| Crystal | Space group | Method | Remark | Result | experimental value |
|---|---|---|---|---|---|
| Ra2MgUO6 | R-3m | DFT-r2SCAN | - | mean atomic volume 16 Å^3/atom | - |
| KCaAu2P2 | P-3m1 | DFT-r2SCAN | - | E_f -0.8 eV per atom | - |
| NdFeGe3 | I4mm | DFT-r2SCAN | 4f moments left out | max. atomic moment 1.46 μ_B; Js 0.12 T; abs(P(EF)) 0.0 %; energetic preference for ferromagnetism over the lowest-lying alternative ordering 23 meV per magnetic atom | - |
| Pd2Se3S | P21 | r2SCAN+rVV10 | - | E_f -0.3 eV per atom | - |
| V3Tc2F14 | P-1 | r2SCAN+U | - | net magnetization 0.2 μ_B/atom | - |
| CsSiCl3 | R3m | DFT-r2SCAN | - | calculated direct band gap 3.02 eV | - |
| lithium aluminum hydride (LiAlH4) | C2221 | DFT-r2SCAN | - | calculated energy band gap 5.8 eV | - |
| LaMnC | P4/nmm | DFT-r2SCAN | - | calculated energy band gap 0.0 eV | - |
| chalcopyrite-type BeSiP2 | - | DFT-r2SCAN | - | E_f -0.5 eV per atom | - |
| Be3BN3 | P63/mmc | DFT-r2SCAN | - | E_f -1.1 eV per atom | - |
| CONBr | Cmc21 | HSE06+D3 | - | calculated energy band gap 4.2 eV | - |
| Cs4Rb2Np2O9 | R-3m | DFT-r2SCAN | - | net magnetization 0.0 μ_B/atom | - |
| lead selenite (PbSeO3) | P21/m | r2SCAN+rVV10 | - | net magnetization 0.0 μ_B/atom | - |
| BaAl2Se4 | P4/nbm | DFT-HSE06 | - | calculated energy band gap 3.9 eV | - |
| Na2B3O | I4/mmm | r2SCAN+rVV10 | - | ρ_calc 2.62 g cm⁻³; energy relative to competing phases 34 meV/atom; atomisation energy per atom 4.87 eV per atom | - |
| TlBa2SbO6 | C2/m | DFT-r2SCAN | - | ρ_calc 7.74 g cm⁻³; energy relative to competing phases -61 meV/atom; atomisation energy per atom 4.69 eV per atom | - |
| LuPdPb | P63mc | DFT-r2SCAN | - | mean atomic volume 22 Å^3/atom | - |
| Zr6MoSb2 | P-62m | DFT-r2SCAN | - | ρ_calc 7.43 g cm⁻³; atomisation energy per atom 5.48 eV per atom; Fermi-level density of states 0.62 per eV per atom | - |
| Ba2Hg2O3I2 | P-1 | DFT-HSE06 | - | calculated energy band gap 3.2 eV | - |
| Fe3Ir2 | P4/m | DFT-r2SCAN | - | E_f -0.2 eV per atom | - |
| Ba2LuSbO6 | Fm-3m | r2SCANh | - | calculated direct band gap 5.43 eV; calculated SOC-corrected band gap 5.43 eV; ρ_calc 7.62 g cm⁻³; energy relative to competing phases -122 meV/atom | - |
| thallium indium diselenide (TlInSe2) | I-4m2 | r2SCAN+rVV10 | - | mean atomic volume 29 Å^3/atom | TlInSe2 (I4/mcm): volume = 27.90 Å³/atom (diffraction) |
| KLiMg2H6 | P312 | DFT-HSE06 | - | mean atomic volume 15 Å^3/atom | - |
| Fe3Ir3Ga2 | P4/mmm | DFT-r2SCAN | - | E_f -0.3 eV per atom | - |
| mercury(II) metavanadate (HgV2O6) | C2/c | r2SCAN+rVV10 | - | E_f -2.1 eV per atom | - |
| Co3Cu | P63/mmc | DFT-r2SCAN | - | mean atomic volume 11 Å^3/atom | - |
| AgPt2O4 | R-3m | DFT-r2SCAN | - | mean atomic volume 13 Å^3/atom | - |
| Hg3FeSe4 | R3m | DFT-r2SCAN | - | ρ_calc 7.29 g cm⁻³; energy relative to competing phases 58 meV/atom; atomisation energy per atom 2.26 eV per atom; Fermi-level density of states 0.04 per eV per atom | - |
| Mg2Al2SbSe5 | R-3m | r2SCAN+rVV10 | - | net magnetization 0.0 μ_B/atom | - |
| MgPt | Pm-3m | DFT-PBE | - | E_f -0.8 eV per atom | MgPt (P213): formation enthalpy = -157 kJ/mol (give or take 0.022, at 298 K, by solution calorimetry) |
| Mg2H(BH4)3 | C2 | DFT-r2SCAN | - | net magnetization 0.0 μ_B/atom | - |
| KMnBi | P4/nmm | DFT-r2SCAN | - | E_f -0.4 eV per atom | - |